Calculated properties

C15 HfV2 (Fd-3m)
functional: optB88-vdW
magnetization M: 0.00 Bohr magnetons per atom

tetragonal barium dicarbide (I4/mmm, No. 139)
functional: HSE
calculated E$_{g}$: 2.86 eV

Be3Mn4Si3O12S (P-43n)
functional: SCAN
c$_{33}$: 171 GPa
c$_{44}$: 55.4 GPa
c$_{66}$: 55.4 GPa

dithallium tritelluride (Cc, No. 9)
functional: rVV10
volume: 36.7 Å3/atom
measured: volume = 32.91 Å³/atom (diffraction)

srebrodolskite (dicalcium ferrite)
functional: r2SCAN+U
volume: 12.4 Å3/atom
measured: volume = 12.46 Å³/atom (300 K, diffraction)

cubic mercury(II) telluride (F$\bar{4}$3m, No. 216)
functional: optB86b-vdW
volume: 35.6 Å3/atom
measured: volume = 33.70 Å³/atom (diffraction)

NaCl-type cerium monosulfide
functional: vdW-DF-cx
c$_{33}$: 270 GPa
c$_{44}$: 29.0 GPa
c$_{66}$: 29.0 GPa

AlN (F-43m)
functional: revPBE
lattice parameter along the a axis: 4.424 Å
measured: a = 4.38 Å (zincblende, metastable polytype)

hexacarbonylchromium(0) (Pnma, No. 62)
functional: MS2
lattice parameter along the a axis: 12.053 Å
cell parameter along the b axis: 11.269 Å
c-axis lattice parameter: 6.443 Å
measured: a = 11.474, b = 10.894, c = 6.189 Å (11 K, diffraction, on the paper's own axes)

1T-zirconium(IV) selenide (P$\bar{3}$m1, No. 164), structure from r2SCAN with the rVV10 vdW correction
functional: PBE0
calculated E$_{g}$ (direct): 2.45 eV
measured: smallest direct gap = 1.61 eV

lillianite (Bi$_{2}$Pb$_{3}$S$_{6}$)
functional: OFR2
c$_{33}$: 93.4 GPa
c$_{44}$: 2.2 GPa
c$_{66}$: 38.9 GPa

Mn$_{15}$Si$_{26}$ (I$\bar{4}$2d, No. 122)
functional: r2SCAN+D4
local spin moment on Mn: 0.48 μB

double perovskite NbInCa$_{2}$O$_{6}$
functional: BLYP
low-frequency dielectric constant: 37.5
measured: Ca(In0.5Nb0.5)O3 (alloy, perovskite): static permittivity = 30 (ceramic, microwave frequency)

Mn$_{2}$BaSb$_{2}$ (I4/mmm, No. 139)
functional: GGA-PBEsol
formation energy: -0.33 eV per atom

Zr$_{5}$Ge$_{3}$ (P6$_{3}$/mcm, No. 193)
functional: r2SCANh
formation energy: -0.91 eV per atom

orthorhombic barium dibromide
functional: B3LYP
volume: 37.2 Å3/atom
measured: volume = 33.90 Å³/atom (diffraction)

RTP (Pna2$_{1}$, No. 33)
functional: r²SCAN
calculated E$_{g}$ (direct): 3.55 eV
measured: optical gap = 3.35 eV (along b, polarized transmission)

antifluorite disodium telluride, structure from r2SCAN with the rVV10 vdW correction
functional: G0W0@r2SCAN
calculated E$_{g}$ (direct): 3.98 eV

Sr2PbO4-type dicadmium stannate, using the r²SCAN-relaxed structure
functional: PBE0
calculated E$_{g}$: 2.74 eV

Co2FeGa (Fm-3m)
functional: GGA-PBE
local spin moment on Co: 1.22 μB
local spin moment on Fe: 2.77 μB

CrB-type nickel monoboride
functional: LAK
lattice parameter along the a axis: 2.986 Å
cell parameter along the b axis: 7.382 Å
c-axis lattice parameter: 2.969 Å
measured: a = 2.925, b = 7.396, c = 2.966 Å (diffraction, on the paper's own axes)

Nb$_{2}$Mn$_{4}$O$_{9}$ (P$\bar{3}$c1, No. 165)
functional: revPBE+D3
remark: D3 may have made this false
calculated E$_{g}$ (direct): 1.56 eV

B2 AgSc (Pm$\bar{3}$m, No. 221)
functional: BEEF-vdW, with its ensemble's spread
formation energy: -0.24 eV per atom
measured: formation enthalpy = -52.5 kJ/mol

C15 yttrium dialuminide
functional: r²SCAN
isotropic shear modulus: 68.7 GPa
effective isotropic Young modulus Y: 163 GPa
c$_{11}$: 190 GPa
c$_{33}$: 190 GPa
c$_{44}$: 63.1 GPa
c$_{66}$: 63.1 GPa
measured: C11 = 171 GPa

half-Heusler niobium iron antimonide
functional: HSE06+D3
volume: 16.3 Å3/atom

protonated trititanate (C2/m, No. 12)
functional: HSE
calculated E$_{g}$: 4.89 eV
measured: Ti3O5(OH)2 (layered trititanate, C2/m): band gap = 3.65 eV (nanostructure, UV-vis diffuse reflectance)

AgBiP2Se6 (R-3)
functional: LAK
calculated E$_{g}$: 1.92 eV
measured: band gap = 1.44 eV (single crystal, optical transmission)

CdTbCsSe$_{3}$ (Cmcm, No. 63), structure from r2SCAN with the rVV10 vdW correction
functional: G0W0 and the Wannier-Mott model, for the lowest exciton, which may be dark or indirect
remark: with the binding by the Wannier–Mott model; 4f levels left out
calculated optical band gap: 3.60 eV
measured: band gap = 2.6 eV (single crystal, (001) face)

barite-type plumbous sulfate
functional: PET-MAD (a learned potential that was trained on r2SCAN), at its own relaxed structure and not DFT's
formation energy: -1.59 eV per atom
measured: formation enthalpy = -919.94 kJ/mol (anglesite, 298 K)

RhSb3 (Im-3)
functional: OFR2
bulk modulus B: 102 GPa
measured: bulk modulus = 95 GPa (skutterudite)

rock-salt lead monotelluride
functional: r²SCAN
volume: 34.9 Å3/atom
measured: volume = 29.18 Å³/atom (diffraction)

zircon-type holmium vanadate
functional: r2SCAN0
volume: 12.9 Å3/atom
measured: volume = 12.98 Å³/atom (diffraction)